We ran DFT-PBEsol on manganese(II) telluride (space group P63/mmc) (+1.5% equibiaxial strain in (11-20), other strain components zero) and found that its mean Fermi velocity is 3.343 10⁵ m/s, its largest spin moment on one atom is 3.675 μB, its energy relative to the unstrained cell is 1.628 meV/atom and its mean in-plane stress, positive in tension is 1.339 GPa. When MnTe (P63/mmc) is measured, the ordered moment is 4.62 μB (for Mn, at 2 K, by neutron diffraction, on a single crystal).
We ran DFT (LDA) on Ta2ZnPb (space group Pmmm) (remark: doubtful) and found that its mean Fermi velocity is 4.109 10⁵ m/s.
When delta-ZrH2 (space group Fm-3m) is calculated with DFT-PBEsol, the mean Fermi velocity is 2.615 10⁵ m/s.
We ran DFT-PBE on Ge (space group P63/mmc) (remark: doubtful) and found that its mean Fermi velocity is 12.00 10⁵ m/s.
We ran DFT-PBEsol on Pb3Sn (space group C2/m) (remark: doubtful) and found that its mean Fermi velocity is 11.49 10⁵ m/s.
We ran DFT-PBEsol on hafnium mononitride (space group P63/mmc) (+3.6% [0001] uniaxial strain, lateral dimensions fixed) (remark: doubtful) and found that its mean Fermi velocity is 5.114 10⁵ m/s.
We ran DFT-r2SCAN on Li3Cu (space group Pm-3m) (remark: doubtful) and found that its mean Fermi velocity is 6.892 10⁵ m/s.
When CsCl-type MgPd (space group Pm-3m) is calculated with SCAN (remark: doubtful), the mean Fermi velocity is 6.206 10⁵ m/s.